crystal & space group & case & functional & remark & result & measured \\
\hline
Cs3RbPd2Bi2As2 & Amm2 & - & DFT (PBE) & doubtful & hole conductivity effective mass (directional harmonic mean) 1.080 m0 & - \\
CrMnTe2(10-10) slab & P-3m1 & 10.6-Å-thick slab & DFT (PBEsol) & - & ⟨dNN⟩ 2.747 Å; film thickness t from the outermost nuclear positions 9.510 Å; smallest interatomic separation 2.731 Å & - \\
In2SiGeO7 & Cm & - & PBEsol+D3(BJ) & doubtful & hole conductivity effective mass (directional harmonic mean) 1.978 m0 & - \\
molybdenite (MoS2) & P6_3/mmc & neutral sulfur interstitial, 24-atom supercell at +0.75% (0001) epitaxial strain & PBE+D3(BJ) & - & maximum displacement of a host atom from its unrelaxed position 0.971 Å & - \\
half-Heusler LiCdAs & - & - & PET-OMAD-S (machine-learned potential) & - & shear modulus (VRH average) 27.99 GPa; Young's modulus E in the Hill approximation 70.27 GPa; stiffness matrix element C11 78.59 GPa; stiffness matrix element C12 32.55 GPa; stiffness matrix element C44 31.89 GPa; VRH Poisson's ratio 0.256 & - \\
WPt3 & I4/mmm & (100) surface, 3.9 Å film & DFT (PBE) & - & density of states within about 0.2 eV of the Fermi energy 0.901 states/eV per atom & - \\
bcc Nb(111) slab & - & 3.8-Å-thick slab & EAM (force field) & doubtful & surface energy per unit area 2.29 J/m^2 & Nb (Im-3m): mean surface energy 2.1 J/m² (high temperature, printed temperature unit doubtful) \\
AlIn5Ga2Te3Se5 & Pm & - & r2SCAN+D3(BJ) & - & V/N 30.2 Å³ per atom & - \\
NiZnInBi(11-20) slab & P3m1 & 4.3-Å-thick slab & DFT (PBEsol) & - & vacuum work function 4.20 eV & - \\
stishovite (SiO2) & P42/mnm & (001) surface, 9.4 Å film & DFT (r2SCAN) & - & surface energy per unit area 2.97 J/m^2 & SiO2 (amorphous): mean surface energy 0.259 J/m² (296 K, heat of solution) \\
rhombohedral Bi & R-3m & (0001) surface, 15.3 Å film & DFT (PBEsol) & doubtful & density of states within about 0.2 eV of the Fermi energy 0.142 states/eV per atom & - \\
ordered Ba0.25Sr0.25Ca0.5F2 & P2/m & - & DFT (PBE) & - & bulk modulus K 75 GPa & - \\
La3YO4I4 & I4mm & - & PBE+D3(BJ) & - & bulk modulus K 33 GPa & - \\
ordered Hf0.25Ti0.75Si & Pm & niobium substituting for titanium (site 3 of 3), doped with 8.33% niobium & DFT (PBEsol) & - & lattice constant a 5.042 Å; unit-cell parameter b 3.654 Å; lattice parameter c 6.569 Å; average distance from the impurity site to the 7 nearest atoms 2.642 Å; atomic volume change ΔΩ/Ω0 0.204 % & - \\
LaOF(110) slab & F-43m & 8.2-Å-thick slab & DFT (LDA) & - & valence band maximum below the vacuum level 5.23 eV & - \\
CrVO4-type InPO4 & - & - & DFT (PBEsol) & - & largest normal-mode wavenumber at the simulation cell's Brillouin-zone center 1127 cm^-1 & - \\
Bi3SbS2TeSe3 & Cm & - & rev-vdW-DF2 & - & V/N 28.5 Å³ per atom & - \\
SnSSe & P-3m1 & - & PBE+D3 & - & computed largest energy gap near the Fermi level 0.800 eV; computed occupied-unoccupied gap 0.800 eV & SnSSe (alloy, P-3m1): band gap 1.59 eV (nanostructure, diffuse reflectance) \\
ordered Si2.5Sn0.25Ge0.25C2 & P1 & - & RPBE & - & computed band gap 0.00 eV & - \\
löllingite (FeAs2) & - & neutral argon at an interstitial site, supercell of 24 atoms & DFT (PBEsol) & - & computed occupied-unoccupied gap 0.000 eV & - \\
La3Al11 & C2/m & tin substituting for aluminum (12-fold site), sublattice concentration 1/22 & PET-OMAD-S (machine-learned potential) & - & substitution energy -0.28 eV & - \\
FeCo2 & P-6m2 & (11-20) surface, 3.7 Å film & SevenNet-0 (machine-learned potential) & - & surface energy per unit area 2.22 J/m^2 & - \\
Al4SiO8 & C2/m & neutral O vacancy (next to 3 Al), 26-atom cell & PBE+D3(BJ) & - & computed largest energy gap near the Fermi level 3.695 eV; computed occupied-unoccupied gap 3.695 eV & undoped Al4SiO8 (mullite, Pbam): band gap 7.7 eV (single crystal, 2:1-mullite) \\
cubic Laves phase HfV2 & - & - & DFT (PBE) & - & lattice constant a 7.317 Å & a = 7.398 Å (diffraction) \\